Calculated properties

We ran SevenNet-l3i5 (machine-learned potential) on AuAg$_{3}$In (No. 160) (-1.5% biaxial strain in the (0001) plane) and found that its cell volume per atom is 19 Å^3/atom.
When InFeNP (No. 25) (+1.5% biaxial strain in the (001) plane) is calculated with PET-OMAD-S (machine-learned potential), the cell volume per atom is 15 Å^3/atom.
When rock-salt ScP (Fm-3m) is calculated with PBEsol, the cell volume per atom is 18 Å^3/atom. In experiments on it, the volume is 18.74 Å³/atom (diffraction).
When Zn$_{2}$SnSiO$_{6}$ (No. 146) (+0.8% biaxial strain in the (0001) plane) is calculated with rigid-ion Morse (force field), the cell volume per atom is 10 Å^3/atom.
We ran PBEsol on Au$_{4}$AgIn$_{2}$Sn (No. 25) (-0.75% uniaxial strain along [100]) and found that its cell volume per atom is 20 Å^3/atom.
We ran rev-vdW-DF2 on Al2NCl (Pmn21) and found that its cell volume per atom is 17 Å^3/atom.
We ran LAK on ZrO$_{2}$ (zirconia) (No. 29) and found that its cell volume per atom is 12 Å^3/atom. Measurements on it find a volume of 11.28 Å³/atom (diffraction).
When YPt$_{2}$SnP (No. 129) is calculated with PBEsol, the cell volume per atom is 19 Å^3/atom.
When Sr$_{2}$ZrTiO$_{6}$ (No. 123) is calculated with LDA, the cell volume per atom is 13 Å^3/atom.
We ran PBEsol on LaYAl$_{2}$O$_{6}$ (No. 123) and found that its cell volume per atom is 10 Å^3/atom.
When ScAlO$_{3}$ (scandium aluminate) (No. 161) (+1.6% biaxial strain in the (0001) plane) is calculated with PBEsol, the cell volume per atom is 10 Å^3/atom. In experiments on unstrained ScAlO3 (Pnma), the volume is 9.30 Å³/atom (293 K, diffraction).
We ran GFN1-xTB (tight binding) on Co$_{2}$Ni$_{2}$Si$_{7}$Ge (No. 42) and found that its cell volume per atom is 14 Å^3/atom.
We ran PET-MAD-S 1.6 (machine-learned potential) on SrLaCuO$_{4}$ (No. 107) (+1.5% biaxial strain in the (001) plane) and found that its cell volume per atom is 13 Å^3/atom.
We ran LDA on AsSbSeTe2 (R3m) and found that its cell volume per atom is 27 Å^3/atom.
We ran SevenNet-0 (machine-learned potential) on YNbO$_{4}$ (yttrium niobate) (No. 65) and found that its cell volume per atom is 14 Å^3/atom. Experiment gives YNbO4 (C2/c) a volume of 12.36 Å³/atom (diffraction).
We ran PET-MAD-S 1.6 (machine-learned potential) on Ga$_{2}$AlN$_{3}$ (No. 9) (-1% biaxial strain in the (001) plane) and found that its cell volume per atom is 11 Å^3/atom.
We ran rigid-ion Morse (force field) on Ba2ZrSnO6 (Fm-3m) (+2% biaxial strain in the (001) plane) and found that its cell volume per atom is 15 Å^3/atom.
When Si$_{3}$GeN$_{4}$SeO (No. 1) (-0.75% biaxial strain in the (100) plane) is calculated with PBEsol, the cell volume per atom is 13 Å^3/atom.
When CaF2-type cobalt disilicide is calculated with PW91, the cell volume per atom is 13 Å^3/atom. As measured, it has a volume of 12.87 Å³/atom (diffraction).
When Pb2MgSeTe2 (I4mm) is calculated with PET-OMat-S (machine-learned potential), the cell volume per atom is 31 Å^3/atom.
When ScBN$_{2}$ (No. 160) is calculated with rev-vdW-DF2, the cell volume per atom is 10 Å^3/atom.
We ran r²SCAN+rVV10 on Pb8SSe7 (Pmmm) and found that its cell volume per atom is 29 Å^3/atom.
We ran PBE on LuSc3Ga2Al2O12 (R3) (+1.2% uniaxial strain along [0001]) and found that its cell volume per atom is 11 Å^3/atom.
We ran PET-MAD-S 1.6 (machine-learned potential) on ordered Zr$_{0.5}$Ti$_{0.5}$Si (No. 31) (-1% uniaxial strain along [001]) and found that its cell volume per atom is 16 Å^3/atom.
When cubic strontium zirconate is calculated with SCAN, the cell volume per atom is 14 Å^3/atom. Experiment gives SrZrO3 (Pnma) a volume of 13.79 Å³/atom (diffraction).
We ran r²SCAN on AlTaO$_{4}$ (aluminum tantalate) (No. 1) (Cm order with 62% unlike pairs) and found that its cell volume per atom is 12 Å^3/atom. When AlTaO4 (C2/m) is measured, the volume is 11.73 Å³/atom (diffraction).
We ran BLYP on Ga$_{2}$NP (No. 160) (at 12 GPa) and found that its cell volume per atom is 15 Å^3/atom.
When Ge$_{2}$BiSbTe$_{5}$ (No. 156) is calculated with rev-vdW-DF2, the cell volume per atom is 31 Å^3/atom.
We ran PBEsol on InGaAlSb$_{3}$ (No. 156) and found that its cell volume per atom is 31 Å^3/atom.
We ran MACE-MPA-0 (machine-learned potential) on LaPb$_{2}$TaO$_{6}$ (No. 12) (+1.5% biaxial strain in the (001) plane) and found that its cell volume per atom is 16 Å^3/atom.
When FeNi2 (Cmmm) is calculated with EAM (force field), the cell volume per atom is 10 Å^3/atom.
When Cs2LiSbI6 (Fm-3m) is calculated with r²SCAN, the cell volume per atom is 43 Å^3/atom.